formula  space group  system  method  cell volume per atom [A^3/atom]  experiment
hcp Pd  P63/mmc  at 4.5 GPa  SCAN  14.6  Pd (Fm-3m) at ambient pressure: volume = 14.71 Å³/atom (diffraction)